{"formula": "Al₂As₅In₄P", "sg": "P1", "xc": "PET-OMat-S (machine-learned potential)", "volume [Å³/atom]": 26.8}
{"formula": "VMn2Si", "sg": "Fm-3m", "xc": "DFT-PBEsol", "volume [Å³/atom]": 11.0}
{"formula": "ZrTiN2", "sg": "R-3m", "xc": "DFT-PBEsol", "volume [Å³/atom]": 10.6}
{"formula": "GaAl4PSb4", "sg": "R3m", "xc": "MACE-MPA-0+D3(BJ) (machine-learned potential)", "volume [Å³/atom]": 26.9}
{"formula": "PtS₂", "sg": "P3̄m1", "experimental value": "volume = 18.26 Å³/atom (diffraction)", "xc": "PET-OMat-S+D3(BJ) (machine-learned potential)", "volume [Å³/atom]": 17.3}
{"formula": "C₁₂NbSi₉Ta₂", "sg": "P31m", "xc": "GFN1-xTB (tight binding)", "volume [Å³/atom]": 11.9}
{"formula": "C₃N₂Nb₄Ta", "sg": "Amm2", "xc": "PET-MAD-S 1.6 (machine-learned potential)", "volume [Å³/atom]": 11.3}
{"formula": "L12 AlZr₃", "experimental value": "volume = 21.18 Å³/atom (diffraction)", "xc": "DFT-PBE", "volume [Å³/atom]": 21.0}
{"formula": "WRuO4", "sg": "Cmmm", "xc": "DFT-PBEsol", "volume [Å³/atom]": 10.7}
{"formula": "beta-quartz O₂Si", "experimental value": "volume = 13.23 Å³/atom (diffraction)", "xc": "MACE-MPA-0 (machine-learned potential)", "volume [Å³/atom]": 14.0}
{"formula": "ordered InSnO₃I₀.₅Br₀.₅", "sg": "Fmmm", "xc": "DFT-PBE", "volume [Å³/atom]": 17.6}
{"formula": "ordered Cs₀.₂₅Rb₀.₂₅K₀.₅NbO₃", "sg": "I4/mmm", "xc": "MACE-MPA-0 (machine-learned potential)", "volume [Å³/atom]": 13.8}
{"formula": "ordered Zr₀.₅Ti₀.₅O₂", "sg": "I4₁md", "xc": "MACE-MPA-0 (machine-learned potential)", "volume [Å³/atom]": 12.0}
{"formula": "ordered ZnTe₀.₅Se₀.₂₅S₀.₂₅", "sg": "P4̄2m", "xc": "Stillinger-Weber (force field)", "volume [Å³/atom]": 24.9}
{"formula": "As₂Cd₂Sr", "sg": "P3̄m1", "xc": "PET-OMat-S (machine-learned potential)", "volume [Å³/atom]": 26.5}
{"formula": "MoReS₄", "sg": "C2/m", "xc": "DFT (LDA)", "volume [Å³/atom]": 16.6}
{"formula": "CHfNNb", "sg": "P4/mmm", "xc": "PET-OMat-S (machine-learned potential)", "volume [Å³/atom]": 11.6}
{"formula": "Heusler MnNi₂Sn", "experimental value": "volume = 13.85 Å³/atom (diffraction)", "xc": "PET-OMat-S (machine-learned potential)", "volume [Å³/atom]": 13.8}
{"formula": "Co3Se4", "sg": "C2/m", "experimental value": "volume = 16.29 Å³/atom (diffraction)", "xc": "PET-OMat-S (machine-learned potential)", "volume [Å³/atom]": 16.1}
{"formula": "Sr2Ca2AsPBr2", "sg": "I4/mmm", "xc": "PET-OMAD-S+D3(BJ) (machine-learned potential)", "volume [Å³/atom]": 26.5}
{"formula": "ordered Sn₀.₂₅Si₀.₂₅Ge₀.₅O₂", "sg": "P2", "xc": "rigid-ion Morse (force field)", "volume [Å³/atom]": 9.8}
{"formula": "Hf₂La₂O₇ pyrochlore", "xc": "MACE-MPA-0 (machine-learned potential)", "volume [Å³/atom]": 14.3}
{"formula": "Bi₃Rb₅Sr₂", "sg": "I4/mmm", "xc": "DFT-PBEsol", "volume [Å³/atom]": 46.2}
{"formula": "In2GaN3", "sg": "Cmc21", "xc": "GFN1-xTB (tight binding)", "volume [Å³/atom]": 15.7}